{"formula": "MgCu2SiS2Te2", "sg": "C2, monoclinic", "xc": "GGA-PBEsol", "remark": "doubtful", "low-frequency dielectric constant": 11}
{"formula": "PoAlGaS4", "sg": "I-4, tetragonal", "xc": "GGA-PBEsol", "low-frequency dielectric constant": 13}
{"formula": "NaAgAl2S2Te2", "sg": "C2, monoclinic", "xc": "r²SCAN", "low-frequency dielectric constant": 9}
{"formula": "CsLiSeO4", "sg": "F-43m, cubic", "xc": "GGA-PBEsol", "low-frequency dielectric constant": 8}
{"formula": "Cs2NaGaBr6", "sg": "Fm-3m, cubic", "xc": "r2SCAN+D3(BJ)-ATM", "low-frequency dielectric constant": 8}
{"formula": "Cs2Ag2TiTe4", "sg": "C222, orthorhombic", "xc": "GGA-PBEsol", "remark": "doubtful", "low-frequency dielectric constant": 10}
{"formula": "ZnInGaTe2S2", "sg": "P1, triclinic", "xc": "r²SCAN", "low-frequency dielectric constant": 11}
{"formula": "Li2Ca4PNSe2", "sg": "I4/mmm, tetragonal", "xc": "r²SCAN", "low-frequency dielectric constant": 43}
{"formula": "hexagonal lanthana", "xc": "GGA-PBEsol", "low-frequency dielectric constant": 27, "experimental value": "static permittivity = 30 (hexagonal)"}
{"formula": "SrAl2Te4", "sg": "I422, tetragonal", "case": "(001)-plane biaxial strain: -2.25%, cell clamped out of plane", "xc": "GGA-PBEsol", "low-frequency dielectric constant": 12}
{"formula": "foordite tin niobate", "xc": "r²SCAN", "low-frequency dielectric constant": 106}
{"formula": "FrGaS2", "sg": "C2/c", "xc": "r²SCAN", "low-frequency dielectric constant": 8}
{"formula": "delafossite CuAlO2", "sg": "R-3m", "xc": "GGA-PBEsol", "low-frequency dielectric constant": 10, "experimental value": "static permittivity = 9.3 (single crystal, in the basal plane, infrared reflectance and fringe fit)"}
{"formula": "Mg4SeTe3", "sg": "R3m", "case": "-1.6% biaxial strain in the (0001) plane", "xc": "r²SCAN", "low-frequency dielectric constant": 7}
{"formula": "Ra2LaSbO6", "sg": "R-3", "xc": "GGA-PBEsol", "low-frequency dielectric constant": 26}
{"formula": "K2Ba2BiSb", "sg": "P-4m2", "case": "-2.25% biaxial strain in the (100) plane, other dimensions held", "xc": "GGA-PBEsol", "remark": "doubtful", "low-frequency dielectric constant": 10}